DFT results

FePt2Li (space group P4/mmm) | MACE-MPA-0 (machine-learned potential) (remark: not the ground state) | elastic constant C44 86.08 GPa | Poisson's ratio (Hill average) 0.327 | longitudinal speed of sound in a polycrystal 4.222 km/s | transverse speed of sound in a polycrystal 2.140 km/s | elastic Debye temperature 297.9 K
Ta (space group Im-3m) | DFT-PBEsol | elastic constant C44 81.34 GPa [observed: C44 = 81.8 GPa (single crystal, 298 K, adiabatic)]
AsBrHgNi (space group P3m1) | SevenNet-l3i5 (machine-learned potential) (remark: doubtful: it relaxed to a cell whose proportions differ from the given one's by over 8%) | elastic constant C44 8.92 GPa | Poisson's ratio (Hill average) 0.432 | longitudinal speed of sound in a polycrystal 3.138 km/s | transverse speed of sound in a polycrystal 1.089 km/s | elastic Debye temperature 128.7 K
Ir | vdW-DF-cx | elastic constant C44 280.3 GPa [observed: C44 = 270 GPa (0 K)]
rock-salt NZr | LAK | elastic constant C44 123.6 GPa | Poisson's ratio (Hill average) 0.247 | longitudinal speed of sound in a polycrystal 8.016 km/s | transverse speed of sound in a polycrystal 4.643 km/s | elastic Debye temperature 663.5 K [observed: C44 = 138 GPa (295 K, neutron scattering), Poisson's ratio = 0.25, Debye temperature = 515 K (B1, calorimetric, computed per mole of metal atoms, not per mole of all atoms, low-temperature specific heat)]
AlNO₄ (space group P3₁21) | MACE-MPA-0+D3(BJ) (machine-learned potential) | elastic constant C44 49.11 GPa
InLiTe₂ (space group R3m) | DFT-PBE (remark: doubtful) | elastic constant C44 6.95 GPa | Poisson's ratio (Hill average) 0.315 | longitudinal speed of sound in a polycrystal 2.667 km/s | transverse speed of sound in a polycrystal 1.386 km/s | elastic Debye temperature 142.8 K
LiRu₂Ta (space group Fm3̄m) | DFT-PBE | elastic constant C44 64.59 GPa | Poisson's ratio (Hill average) 0.342 | longitudinal speed of sound in a polycrystal 4.982 km/s | transverse speed of sound in a polycrystal 2.439 km/s | elastic Debye temperature 336.2 K
ordered Hg₀.₅Zn₀.₅S₀.₅Te₀.₅ (space group P3m1) | Stillinger-Weber (force field) | elastic constant C44 20.53 GPa
Al₄NiRu (space group R3̄m) | SevenNet-l3i5 (machine-learned potential) | elastic constant C44 19.78 GPa | Poisson's ratio (Hill average) 0.409 | longitudinal speed of sound in a polycrystal 5.099 km/s | transverse speed of sound in a polycrystal 2.003 km/s | elastic Debye temperature 268.2 K
CoAg2Al (space group P3m1) | EAM (force field) | elastic constant C44 30.33 GPa | Poisson's ratio (Hill average) 0.347 | longitudinal speed of sound in a polycrystal 4.535 km/s | transverse speed of sound in a polycrystal 2.196 km/s | elastic Debye temperature 294.6 K
CGe₃ (space group P3̄m1) | PET-MAD-S 1.6 (machine-learned potential) | elastic constant C44 44.48 GPa
AsTi (space group Fm3̄m), same cell size and shape as ZrAs | DFT (LDA) | elastic constant C44 40.39 GPa
Ga₂InO₆Sc (space group R3) | MACE-MPA-0 (machine-learned potential) | elastic constant C44 68.78 GPa | Poisson's ratio (Hill average) 0.316 | longitudinal speed of sound in a polycrystal 6.891 km/s | transverse speed of sound in a polycrystal 3.576 km/s | elastic Debye temperature 531.6 K
ordered GeSe₀.₅Te₀.₅ (space group P4/mmm) | DFT (LDA) | elastic constant C44 31.42 GPa | Poisson's ratio (Hill average) 0.188 | longitudinal speed of sound in a polycrystal 4.556 km/s | transverse speed of sound in a polycrystal 2.824 km/s | elastic Debye temperature 324.5 K
ordered ZnSe₀.₅Te₀.₅ (space group P3m1) | SevenNet-0 (machine-learned potential) | elastic constant C44 11.52 GPa | Poisson's ratio (Hill average) 0.359 | longitudinal speed of sound in a polycrystal 3.514 km/s | transverse speed of sound in a polycrystal 1.648 km/s | elastic Debye temperature 185.1 K
ordered In₀.₅Ga₀.₅N (space group P3m1) | PET-MAD-S 1.6 (machine-learned potential) | elastic constant C44 62.87 GPa | Poisson's ratio (Hill average) 0.298 | Vickers hardness (empirical estimate) 11.15 GPa | longitudinal speed of sound in a polycrystal 6.256 km/s | transverse speed of sound in a polycrystal 3.354 km/s | elastic Debye temperature 469.0 K
hexagonal Si₂W | DFT-r2SCAN | elastic constant C44 155.8 GPa
Al₃Pt₁₂Zn (space group P4/mmm) | PET-OMat-S (machine-learned potential) | elastic constant C44 94.16 GPa | Poisson's ratio (Hill average) 0.348 | longitudinal speed of sound in a polycrystal 4.184 km/s | transverse speed of sound in a polycrystal 2.020 km/s | elastic Debye temperature 273.8 K
As₂In₃Sb (space group P3m1) | SevenNet-0 (machine-learned potential) | elastic constant C44 13.51 GPa | Poisson's ratio (Hill average) 0.346 | Vickers hardness (empirical estimate) 2.029 GPa | longitudinal speed of sound in a polycrystal 3.269 km/s | transverse speed of sound in a polycrystal 1.586 km/s | elastic Debye temperature 167.3 K
Al₆C₃P₂ (space group R3̄m) | MACE-MPA-0 (machine-learned potential) | elastic constant C44 36.66 GPa
CdHgSe2 (space group P3m1) | MACE-MPA-0 (machine-learned potential) | elastic constant C44 11.28 GPa | Poisson's ratio (Hill average) 0.352 | longitudinal speed of sound in a polycrystal 2.967 km/s | transverse speed of sound in a polycrystal 1.418 km/s | elastic Debye temperature 151.7 K
Cd₄Hg₂SSe₅ (space group P3m1) | PET-OMAD-S (machine-learned potential) | elastic constant C44 12.32 GPa | Poisson's ratio (Hill average) 0.376 | longitudinal speed of sound in a polycrystal 3.329 km/s | transverse speed of sound in a polycrystal 1.484 km/s | elastic Debye temperature 164.6 K
N₂Nb₃ (space group R3̄m) | PET-MAD-S 1.6 (machine-learned potential) | elastic constant C44 74.14 GPa | Poisson's ratio (Hill average) 0.373 | longitudinal speed of sound in a polycrystal 6.251 km/s | transverse speed of sound in a polycrystal 2.811 km/s | elastic Debye temperature 405.9 K